Relaxed structures from a DFT study of Fe on Al's site in Y3Al5O12 (Ia-3d)

They can include metastable forms and reference structures, such as a clean host or a free molecule. Learned potentials proposed many of the starting structures, and made any amorphous part.

A periodic cell (Al19FeO48Y12, charge +2, net moment 3 μB), relaxed in DD-RSH-CAM:
80
Lattice="6.0052 6.0052 -6.0052 6.0052 6.0052 6.0052 6.0052 -6.0052 -6.0052" pbc="T T T"
O 11.641 0.629 -10.204
Al 10.506 0.013 -9.008
Al 9.015 2.994 -9.004
O 13.237 2.441 -8.671
O 9.365 1.212 -8.416
Al 12.011 3.002 -7.527
O 8.414 3.397 -7.206
O 7.817 -0.352 -6.535
O 6.589 -4.179 -6.381
O 11.418 1.79 -6.392
O 12.624 4.209 -6.418
Al 5.99 -5.956 -5.974
Al 9.04 -1.495 -5.992
Al 12 -0.006 -5.998
Y 9.023 1.513 -6.011
Al 9.006 4.529 -5.987
Y 15.011 4.514 -6.023
Al 6.057 -0.006 -5.859
O 6.539 1.802 -5.704
O 10.234 -0.348 -5.402
O 13.814 6.362 -5.426
O 7.847 5.718 -5.342
O 8.488 -2.692 -4.796
O 14.447 2.65 -4.834
O 9.591 3.403 -4.776
Y 6.013 -3.01 -4.502
Al 5.973 2.995 -4.516
Y 12.059 2.961 -4.549
O 11.755 5.323 -4.291
O 6.388 -0.616 -4.169
O 12.378 0.599 -4.218
O 8.629 1.213 -3.611
O 15.396 4.81 -3.628
O 4.778 2.399 -3.379
O 7.172 3.569 -3.374
O 9.446 7.293 -3.375
O 13.154 8.346 -3.317
Fe 10.493 5.742 -3.092
Y 13.592 5.976 -3.05
Al 9 -2.856 -2.988
Y 4.495 -0.029 -3.003
Al 7.506 0.027 -2.971
Y 10.516 0.061 -3.002
Al 8.949 2.958 -3.007
Y 7.416 5.989 -2.954
O 4.792 -2.421 -2.656
O 10.8 2.445 -2.663
O 13.245 3.598 -2.667
O 8.655 -1.165 -2.385
O 2.637 1.219 -2.444
O 9.213 4.72 -2.367
O 6.351 0.61 -1.79
O 5.626 5.413 -1.793
O 11.637 6.284 -1.702
Y 5.994 2.979 -1.5
Al 12.026 3.016 -1.541
Y 12.096 9.225 -1.494
O 9.642 8.577 -1.268
O 8.391 2.607 -1.209
O 3.593 3.404 -1.248
O 4.2 -0.352 -0.608
O 10.231 0.378 -0.588
O 7.792 6.368 -0.591
O 11.44 4.273 -0.437
Y 2.948 1.527 -0.211
Al 6.019 -0.008 -0.046
Al 9.012 1.501 -0.002
Y 8.942 4.485 0.034
Al 9.03 7.484 -0.006
O 5.349 1.765 0.407
O 6.585 4.187 0.369
O 11.436 10.262 0.381
O 10.218 6.336 0.622
O 9.589 2.642 1.211
Al 5.972 2.987 1.516
O 8.613 4.77 2.424
O 4.811 3.667 2.666
Al 7.508 6.012 2.98
Al 9.03 9.025 2.955
O 6.402 5.467 4.241

A periodic cell (Al19FeO48Y12, charge +1, net moment 4 μB), relaxed in DD-RSH-CAM with forces of up to 0.14 eV/Å left:
80
Lattice="6.0052 6.0052 -6.0052 6.0052 6.0052 6.0052 6.0052 -6.0052 -6.0052" pbc="T T T"
Al 12.006 -0.001 -12.006
O 11.643 0.591 -10.22
Al 10.5 0.008 -9.015
O 13.217 2.437 -8.668
O 9.372 1.216 -8.423
Al 12.001 3.005 -7.522
O 8.416 3.374 -7.208
O 7.827 -0.379 -6.563
O 6.597 -4.212 -6.388
O 11.416 1.794 -6.379
O 12.603 4.214 -6.402
Al 9.039 -1.511 -5.993
Al 6.042 -0.005 -5.979
Al 12.001 -0.001 -5.998
Y 9.007 1.503 -5.999
Al 9.007 4.506 -5.989
Y 15.002 4.509 -6.004
O 6.605 1.794 -5.621
O 10.23 -0.361 -5.401
O 7.836 5.688 -5.36
O 13.805 6.367 -5.432
O 8.479 -2.707 -4.8
O 14.432 2.645 -4.817
O 9.592 3.38 -4.777
Y 5.991 -3.012 -4.514
Al 5.992 3 -4.503
Y 12.037 2.986 -4.524
O 11.724 5.349 -4.253
O 6.382 -0.601 -4.207
O 12.376 0.59 -4.212
O 8.646 1.217 -3.593
O 15.384 4.805 -3.619
O 4.782 2.406 -3.375
O 7.185 3.593 -3.356
O 9.403 7.29 -3.397
O 13.218 8.426 -3.376
Al 8.973 -2.866 -2.982
Y 4.505 -0.018 -3.04
Al 7.497 0.031 -3.001
Y 10.526 0.03 -2.99
Al 8.977 2.975 -2.999
Al 15.023 3.023 -3.04
Y 7.425 5.961 -2.969
Y 13.56 6.017 -3.019
Fe 10.589 5.864 -2.924
O 4.788 -2.412 -2.654
O 10.798 2.432 -2.651
O 13.234 3.589 -2.648
O 8.639 -1.165 -2.401
O 2.638 1.212 -2.442
O 9.26 4.752 -2.354
O 6.348 0.605 -1.798
O 5.62 5.416 -1.795
O 11.758 6.618 -1.745
Y 6 2.979 -1.497
Al 12.015 3.007 -1.519
Y 12.051 9.024 -1.499
O 9.582 8.612 -1.25
O 8.399 2.614 -1.207
O 3.6 3.384 -1.24
O 4.194 -0.358 -0.604
O 10.225 0.359 -0.591
O 7.781 6.365 -0.592
O 11.429 4.218 -0.385
Y 2.936 1.508 -0.207
Al 6.006 -0.004 -0.025
Al 9.012 1.496 -0.004
Y 8.976 4.483 0.019
Al 9.001 7.494 -0.009
O 5.359 1.775 0.399
O 6.576 4.2 0.356
O 11.429 10.217 0.355
O 10.216 6.357 0.57
O 9.603 2.632 1.205
Al 5.981 3.005 1.509
O 8.642 4.792 2.401
O 4.791 3.624 2.662
Al 9.007 3.007 3
Al 7.508 5.994 2.986
O 6.397 5.43 4.226
